Simulation summary

Q: What does rev-vdW-DF2 give for Hf2SnSSe5 (P3m1)?
A: The formation energy is -1.07 eV per atom.

Q: What does PBEsol give for MnMoP2 (P63/mmc, hexagonal)?
A: The elastic constant C33 is 391.2 GPa, the elastic constant C44 is 198.1 GPa, the largest spin moment on one atom is 1.500 μB, the Poisson's ratio (Hill average) is 0.236, the longitudinal speed of sound in a polycrystal is 7.510 km/s and the transverse speed of sound in a polycrystal is 4.415 km/s.

Q: What does optB88-vdW give for Ta3NbMo2 (I4/mmm, tetragonal) (I4/mmm ordering, 67% unlike pairs) (remark: doubtful: it includes the strain energy of another functional's geometry)?
A: The formation energy is -0.12 eV per atom.

Q: What does PBEsol give for Mg2SiO4 (Fd-3m, cubic)?
A: The volume is 9.4 Å³ per atom.
In the lab, it shows a volume of 9.36 Å³/atom (diffraction).

Task: estimate the PBEsol result for B20 CoSi.
Answer: volume 10.5 Å³ per atom

Task: estimate the rev-vdW-DF2 result for Xe (P63/mmc, hexagonal).
Answer: volume 59.8 Å³ per atom

Task: estimate the r2SCAN result for In2GaAlN4 (Imm2, orthorhombic) (+2% biaxial strain in (001), no Poisson relaxation).
Answer: hole mass (harmonic mean over directions) 0.752 m_e, energy relative to the unstrained cell 9.793 meV/atom and mean in-plane stress, positive in tension 5.952 GPa

Q: What does GFN1-xTB (tight binding) give for TaW7 (P4/mmm, tetragonal)?
A: The volume is 16.6 Å³ per atom.

Task: estimate the PBEsol result for rhombohedral Lu6MoO12 (R-3, rhombohedral) (remark: doubtful).
Answer: electron effective mass 2.48 electron masses

Task: estimate the PBEsol result for CdHfRh4Zn2 (P4/mmm, tetragonal).
Answer: volume 14.7 Å³ per atom

Task: estimate the r²SCAN+D4 result for Cd3Hg3S2Te4 (Pm, monoclinic) (remark: doubtful: it includes the strain energy of another functional's geometry).
Answer: formation energy -0.37 eV per atom

Q: What does SevenNet-0 (machine-learned potential) give for BaMgAg2Nb2O8 (P-3)?
A: The volume is 15.4 Å³ per atom.

Q: What does HSE12s give for CuInCr4Se8 (F-43m) (spins up-up-down-down)?
A: The magnetic moment is 0.00 μB per atom.

Q: What does PBEsol give for CaIr2Al7 (I4/mmm, tetragonal)?
A: The volume is 17.7 Å³ per atom.

Q: What does DD-r²SCANH give for C8H6I4 (P-1)?
A: The calculated smallest direct gap is 4.340 eV.

Task: estimate the HSE06 result for CoPd2 (Cmcm, orthorhombic).
Answer: density of states within about 0.2 eV of the Fermi level 0.264 states/eV per atom, spin polarisation near the Fermi level -38.78 % and largest spin moment on one atom 2.571 μB